rhombohedral MnS₂ (R-3m) by r2SCAN+rVV10 => crystal density 3.280 g cm⁻³, mean NN distance 2.336 Å, lattice constant a 3.349 Å, length of lattice vector c 18.61 Å, Mn-site bond length averaged over the 6 nearest neighbours 2.336 Å; vs measured: MnS2 (hauerite, Pa-3): density = 3.444 g/cm³ (calculated from cell, X-ray)
Ca3WO6 (P21/c), at 3 GPa by HSE06 => lattice constant a 5.503 Å, length of lattice vector b 5.786 Å, length of lattice vector c 9.646 Å, crystal density 5.250 g cm⁻³, mean NN distance 2.028 Å, smallest first-neighbour distance of oxygen 1.907 Å; vs measured: Ca3WO6 (P21/c): a = 5.546, b = 5.809 Å (powder X-ray diffraction, on the paper's own axes)
monoclinic GeSc₂Se₄ (C2/m) by HLE16 (remark: doubtful) => conduction-band effective mass 1.09 m_e
hexagonal Ga₂Mg₆Ni (P-62m) by PBEsol (remark: doubtful) => DOS near EF (about ±0.2 eV) 0.366 states/eV per atom
cubic CuMo₄Ti (F-43m) by r2SCAN => calculated band gap Eg 0.0 eV
rhombohedral Cl₆MgTi (R-3) by PBEsol => calculated band gap Eg 1.8 eV
orthorhombic BrCl₃Cs₂I₂Sn (Fmm2) by LDA => calculated band gap Eg 1.1 eV
monoclinic As₂OS₂ (C2/m) by OFR2 (remark: doubtful) => harmonic average of the effective mass of holes over crystal directions 1.086 m_e
KMg4Sb3 (R-3m) by MACE-MPA-0 (machine-learned potential) => bulk modulus B 24 GPa
rhombohedral Ag₄As₂Mg (R-3m) by MS-PBEl (remark: doubtful: it includes the strain energy of another functional's geometry) => formation energy -0.1 eV per atom
Ta2SiC (P63/mmc) by rVV10 => DOS near EF (about ±0.2 eV) 0.330 states/eV per atom
monoclinic Co₂Ni₃Pt₅ (C2/m), under biaxial strain of +1.6% in the (001) plane, other dimensions fixed by PBEsol (remark: doubtful) => strain energy 11.13 meV atom⁻¹